BiSrK (P4/nmm, #129) / r²SCAN+rVV10 / calculated smallest direct gap 1.15 eV
InBaLiP2 (C2/m, #12) / GGA-PBE / calculated smallest direct gap 0.87 eV
La3SbSe3 (Cc, #9) / HSE06 hybrid DFT / calculated smallest direct gap 1.31 eV
Li4Sr3Ge2N6 (C2/m) / HSEsol / calculated smallest direct gap 3.44 eV / D_calc 4.52 g cm⁻³ / energy above the convex hull of competing phases 33 meV/atom
TcP3 (Pnma, #62) / HSE06 hybrid DFT / calculated smallest direct gap 0.94 eV
YLiSe2 (R-3m, #166) / HSE06 hybrid DFT / calculated smallest direct gap 3.62 eV
MoSeS (P3m1) / optB86b-vdW / calculated smallest direct gap 0.89 eV
Zr2Rb3F11 (I4/mmm, #139) / r2SCAN meta-GGA / calculated smallest direct gap 7.28 eV
IrTeCl (P213, #198) / HSE06 hybrid DFT / calculated smallest direct gap 0.85 eV
Cu2BaS4 (P42/mnm, #136) / HSE06 hybrid DFT / calculated smallest direct gap 1.09 eV
Cr2MgO4 (P2/m, #10) / r²SCAN+U / calculated smallest direct gap 2.49 eV; vs expt.: Cr2MgO4 (Fd-3m): band gap = 3.47 eV (nanostructure, UV-vis absorbance)
Tl2Sn2Te3 (I213) / HSE06 hybrid DFT / calculated smallest direct gap 1.05 eV
MnRb2Cl4 (I4/mmm, #139) / r²SCAN+U / calculated smallest direct gap 4.76 eV
BeLiCl3 (C2221, #20) / r²SCAN0 / calculated smallest direct gap 8.93 eV / D_calc 1.90 g cm⁻³ / energy above the convex hull of competing phases 10 meV/atom
LiLuW2O8 (P2/c) / HSE06 hybrid DFT / calculated smallest direct gap 5.19 eV / D_calc 8.21 g cm⁻³
Mn2Li2OS2 (I4/mmm, #139) / HSE06 hybrid DFT / calculated smallest direct gap 3.34 eV
Ca3La2O6 (C2/m) / HSE06 hybrid DFT / calculated smallest direct gap 5.26 eV
Ag3I5 (R-3m) / HSE06 hybrid DFT / calculated smallest direct gap 1.17 eV
Ca2TeI2 (P-3m1) / HSE06 hybrid DFT / calculated smallest direct gap 4.12 eV
PbFCl-type CaClF / rev-vdW-DF2 / calculated smallest direct gap 5.60 eV
InZnLiP2 (P-4m2, #115) / HSE06 hybrid DFT / calculated smallest direct gap 1.73 eV
PtPdI4 (C2/c, #15) / HSE06 hybrid DFT / calculated smallest direct gap 1.73 eV
elpasolite LaNaCs2I6 / HSEsol / calculated smallest direct gap 4.19 eV / D_calc 4.17 g cm⁻³ / energy above the convex hull of competing phases 24 meV/atom; vs expt.: LaNaCs2I6 (elpasolite): density = 4.2 g/cm³ (approximate value, Ce-doped)
GaCuI4 (I-4, #82) / HSE06 hybrid DFT / calculated smallest direct gap 2.91 eV
GaLiB2O5 (P1, #1) / r2SCAN meta-GGA / calculated smallest direct gap 5.19 eV
ordered Na0.5Li0.5PO3 (C2, #5) / HSE06 hybrid DFT / calculated smallest direct gap 7.23 eV / D_calc 2.25 g cm⁻³ / energy above the convex hull of competing phases 48 meV/atom
PdBr2 (C2/c, #15) / r²SCAN+rVV10 / calculated smallest direct gap 1.24 eV
ZnCdNCl (Pnma, #62) / HSE06 hybrid DFT / calculated smallest direct gap 2.87 eV
CdRbBrCl2 (Imma, #74) / HSE06 hybrid DFT / calculated smallest direct gap 2.97 eV
Al2TlCsO4 (Pmc21, #26) / r2SCAN meta-GGA / calculated smallest direct gap 3.30 eV
YLiOTe (P4/nmm, #129) / r²SCANh / calculated smallest direct gap 3.28 eV / calculated band gap with SOC 2.45 eV / D_calc 5.14 g cm⁻³ / energy above the convex hull of competing phases 45 meV/atom
Pb2BaI6 (R-3m, #166) / HSE06+D3 / calculated smallest direct gap 2.94 eV / D_calc 5.65 g cm⁻³ / energy above the convex hull of competing phases 60 meV/atom